compound; space group; case; method; average volume per atom [Å^3/atom]; experimental value
CuAlSe2; P63/mmc; -; PET-OMAD-S (machine-learned potential); 22; CuAlSe2 (I-42d): volume 21.54 Å³/atom (diffraction)
Ta8Nb3; C2/m; at 1.5 GPa; PBEsol; 17; -